ordered In0.2Ga0.6Al0.2Sb [Imm2], +2.4% biaxial strain in the (001) plane, other dimensions held / MACE-MPA-0 (machine-learned potential) / strain energy per atom 11.02 meV per atom / half-trace of the in-plane stress tensor (compression negative) 2.262 GPa
AuCu3-type ThSn3 [Pm-3m], -3% biaxial strain in the (001) plane, other dimensions held / DFT-PBEsol (remark: without LO-TO splitting) / highest-frequency Γ mode without LO–TO splitting 162 cm⁻¹
Cl2 Li5 P1 S4 [Amm2], +1% biaxial strain in the (001) plane, other dimensions held / DFT-PBEsol / reciprocal of the direction-averaged inverse hole effective mass 1.429 m_e / strain energy per atom 0.790 meV per atom / half-trace of the in-plane stress tensor (compression negative) 0.778 GPa
gallium aluminum antimonide Ga2AlSb3 [I-4m2] / HSE06@PBE / calculated band-gap energy 0.70 eV
molybdenum germanide Mo5Ge3 [I4/mcm], -1.6% biaxial strain in the (001) plane / DFT-PBE / cell volume per atom 15.0 Å^3/atom
Ta2Mo3Co3 intermetallic [Amm2] / PET-OMat-S (machine-learned potential) / minimum optical phonon frequency ω_min at the Γ point (imaginary modes negative) -63.22 cm⁻¹
hcp Cu [P63/mmc], +2% uniaxial strain along [11-20] / DFT-PBE (remark: without LO-TO splitting) / highest-frequency Γ mode without LO–TO splitting 239 cm⁻¹
ordered Hf0.5Zr0.5SiO4 [C222] / DFT (r2SCAN) / cell volume per atom 11.3 Å^3/atom
Mg2GaAl3O8 [C2/m], -1.6% biaxial strain in the (100) plane / HSE06@PBE / calculated lowest direct bandgap 5.689 eV
Ge1 O2 [P6422] / DFT (r2SCAN) / cell volume per atom 16.3 Å^3/atom [experiment: Ge1 O2 (P42/mnm): volume = 9.22 Å³/atom (diffraction)]
B1 Nb1 Si2 [R3m] / WC / average DOS within approximately ±0.2 eV of the Fermi level 0.410 states/eV per atom / ⟨vF⟩ 5.359 10⁵ m/s
ordered InTe0.5S0.5 [Fmmm], +0.8% uniaxial strain along [001] / PBE0 / calculated lowest direct bandgap 0.948 eV
lithium scandium manganese oxide Li4ScMn3O8 [C2/m] / PBE+U / magnetization M 0.25 μB per atom
Ge1 Ni1 Pt1 Si1 [Pm], at 15 GPa / WC / average DOS within approximately ±0.2 eV of the Fermi level 0.316 states/eV per atom
beta-Si3N4, -1% uniaxial strain along [1-100] / DFT-PBE / calculated lowest direct bandgap 4.422 eV [experiment: unstrained Si3N4 (cubic spinel, Fd-3m): band gap = 4.8 eV (powder, soft X-ray absorption and emission spectroscopy)]
copper indium chromium selenide CuInCr2Se6 [R3] / SevenNet-0 (machine-learned potential) (remark: doubtful: it relaxed to a cell whose proportions differ from the given one's by over 8%) / elastic tensor component C11 71.26 GPa / elastic tensor component C12 39.85 GPa / elastic tensor component C13 17.26 GPa / elastic tensor component C33 25.14 GPa / elastic tensor component C44 -5.01 GPa